{"formula": "CsNaPH", "sg": "P3m1", "case": "at 3 GPa", "xc": "r2SCAN+D4", "ε_s": 8.2}
{"formula": "AlCuNiHf", "sg": "F-43m, no. 216", "xc": "MACE-MPA-0 (machine-learned potential)", "bulk elastic modulus [GPa]": 151}
{"formula": "V2ScLuO8", "sg": "I-4, no. 82", "xc": "DFT-r2SCAN", "ω_max(Γ) of the simulation cell [cm⁻¹]": 839.8, "enthalpy of mixing ΔH_mix from the I41/a end members LuVO4 and ScVO4 [meV atom⁻¹]": 5.958}
{"formula": "SnAg4Au", "sg": "C2/m, no. 12", "xc": "MACE-MPA-0 (machine-learned potential)", "polycrystalline shear modulus in the Voigt-Reuss-Hill approximation [GPa]": 18.01, "E_Hill [GPa]": 50.05, "VRH Poisson's ratio": 0.390, "longitudinal sound velocity v_l (polycrystalline) [km/s]": 3.020, "v_t (polycrystal) [km/s]": 1.284, "elastic-constant Debye temperature T_D [K]": 162.2}
{"formula": "Ga2AlInSc2N6", "sg": "Pm, no. 6", "xc": "DFT-PBEsol", "CBM effective mass [m_e]": 0.28}
{"formula": "OsHfP", "sg": "P-62m, no. 189", "case": "keeping the TiOsP lattice", "xc": "DFT-HSE06", "calculated band gap E_g [eV]": 0.00, "measured": "unstrained OsHfP (P-62m): band gap = 0 eV (a metal, no gap)"}
{"formula": "FeLuSr2O6", "sg": "Fm-3m, no. 225", "xc": "vdW-DF2", "remark": "not the ground state", "minimum optical phonon frequency ω_min at the Γ point (imaginary modes negative) [cm⁻¹]": -134.9}
{"formula": "Ta2Ti2CN3", "sg": "P3m1", "xc": "DFT-PBEsol", "mean atomic volume [Å^3/atom]": 10.3}
{"formula": "In3NaP2Te2", "sg": "P-4m2, no. 115", "xc": "DFT-PBEsol", "remark": "doubtful: the cell is unstable against strain in DFT", "second-order elastic constant C11 [GPa]": 72.56, "second-order elastic constant C12 [GPa]": 14.51, "second-order elastic constant C13 [GPa]": 28.71, "second-order elastic constant C33 [GPa]": 57.30, "second-order elastic constant C44 [GPa]": -6.57}
{"formula": "Co6MoTa", "sg": "P-6m2, no. 187", "xc": "DFT-r2SCAN", "crystal density [g/cm^3]": 11.48, "avg. NN distance r_NN [Å]": 2.458, "lattice parameter a [Å]": 5.084, "cell length c [Å]": 4.074, "avg. NN distance at the Co site (12 neighbors) [Å]": 2.521}
{"formula": "BaSeI", "sg": "Immm", "xc": "PBEsol+D3(BJ)", "remark": "without LO-TO splitting", "maximum zone-center phonon frequency (no LO-TO splitting) [cm⁻¹]": 278}
{"formula": "Cu3AgNi", "sg": "Imm2, no. 44", "xc": "EAM (force field)", "minimum optical phonon frequency ω_min at the Γ point (imaginary modes negative) [cm⁻¹]": 85.52}